beta-HgS: calculated and measured properties

### Volume
| source | value | notes |
|---|---|---|
| HSE06 | 26.01 Å³/atom | calculated |
| MS2 | 26.26 Å³/atom | calculated |
| B3LYP | 27.54 Å³/atom | calculated |
| PET-OMAD-S (machine-learned potential) | 25.33 Å³/atom | calculated |
| PBE+D3(BJ) | 25.82 Å³/atom | calculated |
| MS1 | 26.25 Å³/atom | calculated |
| r2SCAN0 | 25.51 Å³/atom | calculated |
| BLYP | 29.09 Å³/atom | calculated |
| LDA | 24.79 Å³/atom | calculated |
| rev-vdW-DF2 | 26.41 Å³/atom | calculated |
| SCAN+rVV10 | 25.46 Å³/atom | calculated |
| HSE06+D3 | 24.93 Å³/atom | calculated |
| PBE | 27.05 Å³/atom | calculated |
| PBEsol | 25.53 Å³/atom | calculated |
| lab | 25.05 Å³/atom | diffraction |

### Formation energy
| source | value | notes |
|---|---|---|
| vdW-DF-cx | -0.356 eV/atom | calculated |
| RPA@r2SCAN | -0.235 eV/atom | calculated |
| PBE | -0.171 eV/atom | calculated |
| r2SCAN+rVV10 | -0.199 eV/atom | calculated |
| rSCAN | -0.271 eV/atom | calculated |
| HSE06 | -0.247 eV/atom | calculated |
| SevenNet-0 (machine-learned potential) | -0.13 eV/atom | calculated |
| r2SCAN | -0.21 eV/atom | calculated |
| LDA | -0.289 eV/atom | calculated |
| B3LYP | -0.11 eV/atom | calculated |
| PET-MAD-S 1.6 (machine-learned potential) | -0.227 eV/atom | calculated |
| HSEsol | -0.265 eV/atom | calculated |
| AM05 | -0.283 eV/atom | calculated |
| PBEsol | -0.176 eV/atom | calculated |
| lab | -12.9 kcal/mol, or -0.2797 eV/atom | formation enthalpy, metacinnabar |
| lab | -53.6 kJ/mol, or -0.278 eV/atom | formation enthalpy, metacinnabar, 298 K |

### Lattice constant a
| source | value | notes |
|---|---|---|
| PBE+D3(BJ) | 5.911 Å | calculated |
| r2SCAN+D3(BJ) | 5.908 Å | calculated |
| r2SCAN | 5.938 Å | calculated |
| PBEsol | 5.889 Å | calculated |
| PBE | 6.006 Å | calculated |
| LDA | 5.824 Å | calculated |
| lab | 5.85 Å | zincblende, 300 K |
| lab | 5.854 Å | β, zinc blende, 298 K |
| lab | 5.852 Å | sphalerite, 298 K |
| lab | 5.852 Å | β |

### C44
| source | value | notes |
|---|---|---|
| SevenNet-0+D3(BJ) (machine-learned potential) | 12.67 GPa | calculated |
| PET-MAD-S 1.6 (machine-learned potential) | 19.12 GPa | calculated |
| Stillinger-Weber (force field) | 29.37 GPa | calculated |
| PBEsol | 24.45 GPa | calculated |
| PBE | 23.99 GPa | calculated |
| PET-OMat-S (machine-learned potential) | 25.96 GPa | calculated |
| SG4 | 24.14 GPa | calculated |
| PET-OMAD-S (machine-learned potential) | 22.35 GPa | calculated |
| PBEsol+D3(BJ) | 20.54 GPa | calculated |
| r2SCAN | 22.27 GPa | calculated |
| PET-MAD-S 1.6+D3(BJ) (machine-learned potential) | 17.38 GPa | calculated |
| LAK | 23.37 GPa | calculated |
| LDA | 24.56 GPa | calculated |
| CHGNet 0.3.0 (machine-learned potential) | 16.69 GPa | calculated |
| lab | 26.4 GPa | cubic |

### Cohesive energy
| source | value | notes |
|---|---|---|
| PBE | 1.77 eV/atom | calculated |
| r2SCAN+rVV10 | 2.11 eV/atom | calculated |
| r2SCAN | 1.92 eV/atom | calculated |
| lab | 95 kcal/mol, or 2.06 eV per atom | four-coordinate structure |

### Electron mass
| source | value | notes |
|---|---|---|
| HSE06 with spin–orbit coupling | 0.053 m_e | calculated |
| lab | 0.028 m_e | β |